Computed values

HSE06 gives TlPb2F5 [Cmcm] a calculated least direct gap of 4.75 eV.
r²SCAN gives OsNiTi$_2$ [Fm$\bar{3}$m] a net moment of 0.00 μB per atom.
r²SCAN predicts that IrOsYbB$_2$ [Fdd2] (ISPIN = 1) has a density of 13.19 g/cm³, a cohesive energy of 6.57 eV/atom and a states at Fermi level of 0.95 per eV per atom.
r2SCAN+U predicts that FeB$_2$O$_3$F$_2$ [P2/c] (remark: the magnetic order is undecided) has a largest atomic moment of 3.45 μB, a magnetisation of 0.60 T and a lead of parallel spins over the best other order of 0.0 meV per magnetic atom.
r²SCAN gives FeNaF$_4$ [Cmc2$_1$] a volume of 13.4 Å³ per atom. Measurements on FeNaF4 (P21/c) find a volume of 12.99 Å³/atom (diffraction).
r²SCAN gives Mg$_5$Gd [F$\bar{4}$3m] a volume of 24.9 Å³ per atom.
r2SCAN+rVV10 gives CrMnTe$_2$Br [Pnma] an energy of formation of -0.67 eV per atom.
r2SCAN+U gives V$_2$DyCaO$_6$ [P1] a volume of 11.0 Å³ per atom.
r²SCAN predicts that Eu2SiS4 [P21/m] has a density of 4.61 g/cm³, an energy above competing phases of -44 meV/atom and a cohesive energy of 4.75 eV/atom. Measurements on it find a density of 4.563 g/cm³ (monoclinic, 100 K, calculated from X-ray cell).
r²SCAN gives MgSiAs$_2$ [Pmc2$_1$] an energy of formation of -0.37 eV per atom.
r2SCAN+U predicts that ScFeNa$_2$O$_4$ [P2/m] has a volume of 11.1 Å³ per atom.
PBE gives Ru$_2$LuSi$_2$ [I4/mmm] a net moment of 0.00 μB per atom.
r²SCAN predicts that CsK2Ag3Sb2 [R-3m] has a volume of 32.8 Å³ per atom.
PBE predicts that Ge [P6$_3$/mcm] has a volume of 19.3 Å³ per atom. In the lab, Ge (Fd-3m) shows a volume of 22.63 Å³/atom (diffraction).
AFQMC on cohesion (against r2SCAN) predicts that SnSrN$_2$ [R$\bar{3}$m] has a correction by AFQMC to the cohesive energy of 0.05 eV per atom.
r2SCAN+rVV10 predicts that CsNb4Br11 [Pmma] has a net moment of 0.00 μB per atom.
r2SCAN+rVV10 gives AlNdTeO$_6$ [P$\bar{3}$1c] a shear modulus of 77 GPa and a Young's modulus of 199 GPa.
r2SCAN+rVV10 gives Ta4MoCN4 [Amm2] an energy of formation of -1.16 eV per atom.
r²SCAN predicts that Co$_3$Th$_3$Sb$_4$ [I$\bar{4}$3d] has a density of 10.09 g/cm³, an energy above competing phases of 67 meV/atom, a cohesive energy of 4.93 eV/atom and a states at Fermi level of 0.85 per eV per atom.
r²SCAN predicts that GdTlNa$_2$O$_4$ [Fmmm] has a volume of 13.8 Å³ per atom.
a Pourbaix diagram (r2SCAN+rVV10, with tabulated energies of ions and oxides) gives MoMnTeO$_6$ [P2$_1$2$_1$2] a largest share of its atoms other than O and H that dissolve or leave as gas at pH 0 from 1.23 to 1.8 V of 100 %, a volume of the solids with oxygen that it turns into where it is least stable at pH 0 from 1.23 to 1.8 V, over its own of 0.0 and a largest driving force to decompose in water at pH 0 from 1.23 to 1.8 V of 0.50 eV per atom.
r2SCAN+rVV10 predicts that Rb2PtSe2 [Immm] has a density of 6.06 g/cm³, an energy above competing phases of -94 meV/atom and a cohesive energy of 3.69 eV/atom.
r2SCAN+U gives CrLiNaO$_3$ [Fddd] a volume of 9.4 Å³ per atom.
PBE predicts that Li2B2H7(BH4) [P1] has a volume of 10.8 Å³ per atom.